With HSE, we obtain for a neutral Ca vacancy (site 1 of 2) in Ca2GeS4 in P21 (28-atom cell) an avg. 1NN radial relaxation around the defect (+ outward, − inward) of -0.015 angstrom and a largest host-atom relaxation distance of 1.421 angstrom.
Calculations on the (110) facet of vanadium manganese arsenide (VMn₂As) in Fm3̄m, #225 (film thickness 4.0 Å) with PBEsol+DMFT yield a calculated band gap of 0.00 eV.
Calculations on the neutral platinum vacancy (V_Pt) in La-Pt-Ni-In compound La₃Pt₂NiIn₃ in P31m, #157 (supercell size: 27 atoms) with HSE yield a density of states N(E) averaged over approximately EF ± 0.4 eV of 0.569 states/eV per atom.
With GGA-PBEsol, we obtain for the In₂PSb(101̄0) surface in P3̄m1, #164 (film thickness 3.4 Å) a surface energy of 0.53 J m-2.
Calculations on the (100) facet of Co-Pt-Ni compound Co₄PtNi₈ in C2/m, #12 (film thickness 3.9 Å) with HSE yield a density of states N(E) averaged over approximately EF ± 0.2 eV of 0.220 states/eV per atom, a spin polarization around the Fermi energy of 5.98 % and a largest single-site spin moment (m_max) of 2.326 μ_B.
Calculations on BaHf4S8 in R-3m with v2-sregTM yield a density of states N(E) averaged over approximately EF ± 0.4 eV of 0.345 states/eV per atom.
Calculations on the neutral indium vacancy (V_In) (site 1 of 4) in In₄Al₃P₆As in P1, #1 (28-atom supercell, referenced to the pure elements) with TM (remark: doubtful: it includes the strain energy of another functional's geometry) yield a ΔEf of 4.15 eV.
With GGA-PBEsol, we obtain for the (10-10) surface of BaLaTe2 in R-3m (5.4 Å film) a surface energy of 0.73 J m-2.
Calculations on MAX-phase Ta₂GaC with HSEsol yield a density of states N(E) averaged over approximately EF ± 0.4 eV of 0.280 states/eV per atom.
With rVV10, we obtain for a freestanding sheet of Bi₅SbS₄Te₅ in Cm, #8 (2L) an energy of cleavage of 0.40 J m-2.
Calculations on a neutral native chlorine interstitial (Clᵢ) in KGeVCl₆ in P312, #149 (supercell size: 27 atoms) with r²SCAN yield a largest host-atom relaxation distance of 0.749 angstrom.
Calculations on the W-Ru-Pt compound W₅RuPt₄ in P4/mmm, #123 with PET-OMAD-S (machine-learned potential) yield a ΔEf of -0.17 eV atom⁻¹.
With r2SCAN+D3(BJ), we obtain for antimony substituting for tellurium (Sb_Te) in MoSTe in P6̄m2, #187 (substituted fraction x = 1/8) an a-axis lattice constant of 3.308 angstrom, a unit-cell parameter c of 13.37 angstrom, a mean dopant-site bond length (CN = 3) of 2.761 angstrom and a per-atom volume change ΔV/V0 of -0.889 %.
Calculations on the (010) facet of Sr-Ga-Bi compound SrGaBi in Pnma, #62 (film thickness 9.7 Å) with HISS+SOC yield an IP of 3.81 eV.
Calculations on a neutral Be vacancy (site 2 of 2) in BeZnSe2 in Cm (32-atom cell) with HSE12 (remark: doubtful) yield a net spin magnetization integrated over the cell of 2 μ_B.
Calculations on the neutral rhodium vacancy (V_Rh) in Rh-Co-Al compound RhCoAl₂ in Fm3̄m, #225 (supercell size: 32 atoms) with HSE12s yield a density of states N(E) averaged over approximately EF ± 0.4 eV of 0.181 states/eV per atom.
Calculations on Sc₅SiSeS₃ in Cm, #8 with HSE yield a ΔEf of -1.78 eV atom⁻¹.
With HSE, we obtain for the Sn₂GeSi(010) surface in P2₁/m, #11 (d_slab = 6.4 Å, hydrogen termination) a slab thickness between the outermost non-H nuclei of 4.250 angstrom and a shortest distance between non-H atoms of 2.388 angstrom.
Calculations on lanthanum bismuth antimonide (LaBi₂Sb₂) in Cmcm, #63 with GGA-PBEsol yield an atomic volume of 29.1 Å³/atom.
Calculations on lanthanum tin germanide (La₅Sn₂Ge) in Pbam, #55 with GGA-PBEsol yield a calculated band gap of 0.00 eV.
With HSE, we obtain for the Ta-Ir-Au compound Ta₂Ir₂Au in P4/mbm, #127 a bulk modulus of 251 GPa.
Calculations on the neutral silicon vacancy (V_Si) (site 4 of 5) in Ge₉Si₅ in Cm, #8 (supercell size: 42 atoms) with LDA yield a largest single-site spin moment (m_max) of 0.000 μ_B.
With GAM, we obtain for indium gallium selenide (InGaSe₃) in P2₁/m, #11 a reciprocal of the direction-averaged inverse hole effective mass of 0.631 mₑ.
With r²SCAN, we obtain for neutral rhodium on the germanium site (Rh_Ge) (site 3 of 3) in strontium rhodium palladium germanide (Sr₂Rh₃PdGe₄) in P4̄m2, #115 (supercell size: 30 atoms) a density of states N(E) averaged over approximately EF ± 0.4 eV of 0.571 states/eV per atom.
With optB88-vdW, we obtain for the Ca₂BN₂Cl(001) surface in Pnma, #62 (film thickness 9.0 Å) an electron affinity χ of 2.70 eV.
With SevenNet-0+D3(BJ) (machine-learned potential), we obtain for the (100) surface of CsSbF4 in C2 (11.3 Å film) a surface energy of 0.21 J m-2.
Experimentally, WO3 (P21/c) has a volume of 13.22 Å³/atom (diffraction). Calculations on tungsten(VI) oxide in Cc, #9 with CHGNet 0.3.0 (machine-learned potential) (remark: doubtful) yield an atomic volume of 14.5 Å³/atom.
With GAM, we obtain for Au₄In₄TeSe₇ in Pm, #6 an atomic volume of 33.6 Å³/atom.
With HSE, we obtain for the (112̄0) facet of Co-Pt-Pd compound CoPt₂Pd in R3̄m, #166 (film thickness 8.1 Å) a work function Φ of 4.76 eV.
Calculations on the (100) facet of Ca-In-Ga compound CaIn₂Ga₂ in I4/mmm, #139 (film thickness 9.1 Å) with HSE yield a calculated band gap of 0.00 eV.
With HSE, we obtain for the Ru-Al-Ga compound RuAlGa in Fdd2, #43 a density of 7.970 g/cm^3, a mean NN distance of 2.555 angstrom, an a-axis lattice constant of 4.694 angstrom, a unit-cell parameter b of 8.722 angstrom, a unit-cell parameter c of 8.051 angstrom and a mean separation ⟨d⟩ between aluminum and its 10 closest neighbors of 2.645 angstrom.
Calculations on PtTeSeS₃ in P1̄, #2 with r2SCAN+rVV10 yield a polycrystalline shear modulus in the Voigt-Reuss-Hill approximation of 18.58 GPa, an E_Hill of 47.63 GPa, a mixing enthalpy with respect to C2/m PtTeSe₄ and C2/m PtTeS₄ of -1.268 meV atom⁻¹ and a ν (Hill average) of 0.282.